{"compound": "ordered Si0.5Ge2.5N4", "space_group": "Pm", "system": "neutral Ge_{i} center, supercell size: 28 atoms, reference: pure elements", "method": "MACE-MPA-0 (machine-learned potential)", "E_form [eV]": 3.3}
{"compound": "In2SiGeO7", "space_group": "Cm", "method": "PBE", "cell volume per atom [A^3/atom]": 13}
{"compound": "NbW3Se8", "space_group": "Pmm2", "method": "PET-OMAD-S (machine-learned potential)", "remark": "doubtful: it includes the strain energy of another functional's geometry", "heat of formation [eV atom⁻¹]": -0.7}
{"compound": "alpha-lithium aluminum oxide", "system": "Ge_{Al} center, biaxially strained by +1% in the (0001) plane ({111} in cubic notation), substituted fraction 1/13", "method": "PBEsol", "substitutional energy [eV]": 6.1}
{"compound": "InGaAl2O6", "space_group": "Cm", "method": "SevenNet-0+D3(BJ) (machine-learned potential)", "remark": "doubtful: the cell and its end members may not have kept one structure", "E_mix (ref. GaAlO3 and InAlO3, both Cm) [meV per atom]": -27.07}
{"compound": "GaAlS3", "space_group": "C2/m", "system": "(100) surface, 22.7 Å thick film", "method": "PBEsol+D3", "calculated band gap [eV]": 0.7}
{"compound": "CdZnSSe", "space_group": "R3m", "system": "(11-20) surface, 8.0 Å film", "method": "PBEsol", "E_surf [J m⁻²]": 0.3}
{"compound": "HfZr2N3", "space_group": "Immm", "system": "O_{N} center (site 1 of 2), 16.7% O-doped", "method": "r2SCAN", "N(E) within ~0.4 eV of E_F [states/eV per atom]": 0.335}
{"compound": "NaSnN", "space_group": "P63mc", "system": "(11-20) surface, 10.0 Å thick film", "method": "LDA", "CBM depth below vacuum [eV]": 2.9}
{"compound": "tetragonal tungsten disilicide", "system": "(110) surface, 20.4 Å thick film", "method": "PBEsol", "electron work function [eV]": 4.4, "experiment": "WSi2 (I4/mmm): work function = 4.62 eV"}
{"compound": "GeBi2Se4", "space_group": "R3m", "system": "nanosheet, 1-layer slab", "method": "HSE03", "remark": "doubtful", "CBM depth below vacuum [eV]": 4.8}
{"compound": "TiMoN2", "space_group": "P-6m2", "system": "neutral Mo vacancy, 36-atom cell, from the pure elements", "method": "vdW-DF-cx", "remark": "doubtful: it includes the strain energy of another functional's geometry", "E_form [eV]": 3.1}
{"compound": "Zr2SSe2Te", "space_group": "P3m1", "method": "HSEsol", "calculated widest DOS gap near the Fermi level E_F [eV]": 0.308, "calculated gap between the highest occupied and lowest unoccupied levels [eV]": 0.308}
{"compound": "ordered W0.75Mo0.25Si2", "space_group": "Cmmm", "method": "PET-MAD-S 1.6 (machine-learned potential)", "cell volume per atom [A^3/atom]": 13}
{"compound": "CoAgAs2", "space_group": "P-3m1", "system": "(11-20) surface, 3.8 Å thick film", "method": "PBE", "mean nearest-neighbour (NN) spacing [Å]": 2.374, "slab thickness d between the centres of the outermost atoms [Å]": 2.380, "closest atom–atom distance [Å]": 2.281}
{"compound": "Ni3RuSi8", "space_group": "Pm-3m", "system": "neutral V_{Ni} center, supercell size: 24 atoms, reference: pure elements", "method": "PET-OMat-S (machine-learned potential)", "E_form [eV]": 2.2}
{"compound": "ordered PbS0.5Se0.5", "space_group": "P4/nmm", "system": "(100) surface, 8.6 Å thick film", "method": "r2SCAN", "remark": "doubtful: it includes the strain energy of another functional's geometry", "E_surf [J m⁻²]": 0.3}
{"compound": "ZrTiSi4", "space_group": "Amm2", "system": "(010) surface, 5.4 Å film", "method": "PBE", "remark": "doubtful: it includes the strain energy of another functional's geometry", "E_surf [J m⁻²]": 2.0}
{"compound": "Ti5Si3 (pentatitanium trisilicide)", "space_group": "P63/mcm", "system": "Ga_{Si} center, on 1 of 12 sublattice sites", "method": "revPBE", "N(E) within ~0.4 eV of E_F [states/eV per atom]": 0.687}
{"compound": "W2MoSi6", "space_group": "C222", "system": "(001) surface, 19.8 Å film", "method": "PBE", "remark": "doubtful: it includes the strain energy of another functional's geometry", "E_surf [J m⁻²]": 2.0}
{"compound": "MoW2S6", "space_group": "Cm", "method": "SCAN", "calculated minimum direct energy gap [eV]": 1.153}
{"compound": "moganite (silica)", "method": "PBEsol", "calculated band gap [eV]": 5.7, "experiment": "SiO2 (quartz, P3121): band gap = 9.0 eV (approximate)"}
{"compound": "TaSi2", "system": "(001) film, about 8 Å thick, with Al for the outermost Si", "method": "PBE+SOC", "electron work function [eV]": 3.2}
{"compound": "beta-tin silicon", "system": "(110) surface, 6.8 Å thick film", "method": "LDA", "calculated band gap [eV]": 0.0, "experiment": "bulk Si (phase not stated): band gap = 1.12 eV (indirect, intrinsic)"}
{"compound": "ordered Ta0.5Nb0.5Al3", "space_group": "C2/m", "system": "neutral V_{Al} center (next to 8 Al, 1 Nb and 3 Ta), supercell size: 24 atoms, reference: pure elements", "method": "PBEsol", "E_form [eV]": 2.8}
{"compound": "ordered Cd0.8Hg0.2S", "space_group": "R3m", "method": "PBE", "cell volume per atom [A^3/atom]": 26}
{"compound": "TiCo2NiSi5", "space_group": "Imm2", "system": "neutral V_{Si} center (next to 3 Co, 1 Ni and 6 Si), 36-atom simulation cell", "method": "PBEsol", "N(E) within ~0.4 eV of E_F [states/eV per atom]": 0.430}
{"compound": "Mg8ZnCdO10", "space_group": "C2/m", "method": "MACE-MPA-0 (machine-learned potential)", "heat of formation [eV atom⁻¹]": -2.5}
{"compound": "TiAl (titanium aluminide)", "space_group": "C2/m", "system": "(001) surface, 8.6 Å thick film", "method": "LDA", "calculated band gap [eV]": 0.0, "experiment": "bulk TiAl (P4/mmm): band gap = 0 eV (metallic, no gap)"}
{"compound": "ordered TiGa0.5Al0.5", "space_group": "Pmmm", "system": "Cd_{Al} center, 25% Cd-doped", "method": "PBE", "N(E) within ~0.4 eV of E_F [states/eV per atom]": 0.844}
{"compound": "Rb2Bi3", "space_group": "Fmmm", "system": "neutral V_{Rb} center (8-fold site), 30-atom supercell, Bi-rich conditions", "method": "PBE", "E_form [eV]": 0.7}
{"compound": "TaIrSi", "space_group": "Pnma", "system": "(010) surface, 7.6 Å film", "method": "rev-vdW-DF2", "remark": "doubtful: it includes the strain energy of another functional's geometry", "E_surf [J m⁻²]": 3.1}